Compound, Space group, System, Functional, Remark, Electrical resistivity at 300 K [micro-ohm cm], expt.
NbPd6Sn, No. 123, -, GGA-PBEsol, -, 36, -
AuPd2In3, P4/mmm, -, GGA-PBEsol, -, 15, -
CuPtSr, No. 187, lattice parameters set to SrPtZn values, r²SCAN, -, 8, -
Ta2ZrV2N5, P3m1, on the lattice of Ta2NbV2N5, GGA-PBEsol, -, 27, -
HfMoP4Ta2, No. 156, -, r²SCAN, doubtful, 48, -
Ta4V3, No. 191, -, r²SCAN, -, 62, -
Ti3WZn2, P4/mmm, on the lattice of Ti3WAl2, r²SCAN, -, 39, -
dhcp Cu, -, -, GGA-PBEsol, -, 2, Cu (Fm-3m): resistivity = 1.68 μΩ cm (bulk)
C2Zr3, No. 12, lattice parameters set to Ti3C2 values, r²SCAN, -, 23, -
Co6MoTa, No. 123, -, r²SCAN, -, 15, -
AgCuLaSr, No. 216, -, r²SCAN, -, 33, -
IrMoRhV, No. 47, -, r²SCAN, -, 14, -
Cu3NbTaW, No. 6, -, GGA-PBEsol, -, 24, -
C2Ga2Mo3V, No. 156, -, r²SCAN, -, 40, -
La3STe2, No. 164, pressurized to 6 GPa, r²SCAN, -, 34, -
TiMo2GaC2, P63/mmc, -, r²SCAN, -, 55, -
Au2GaY3, No. 123, -, r²SCAN, -, 41, -
Al3Ga2PtSc3, No. 189, -, r²SCAN, -, 31, -
Pd3Zr, No. 139, -, GGA-PBEsol, -, 10, -
AuCuLaMg, No. 160, -, GGA-PBEsol, -, 24, -
NZnZr2, No. 166, -, r²SCAN, -, 39, -
Al3CoTa2, No. 166, -, GGA-PBEsol, -, 37, -
C3N3NbTi5, No. 99, -, GGA-PBEsol, -, 21, -
Nb3Sb, Pm-3n, +1.2% biaxial strain in the (110) plane, r²SCAN, -, 74, "unstrained Nb3Sb (Pm-3n): resistivity = 72 μΩ cm (single crystal, 300 K, four-probe ac)"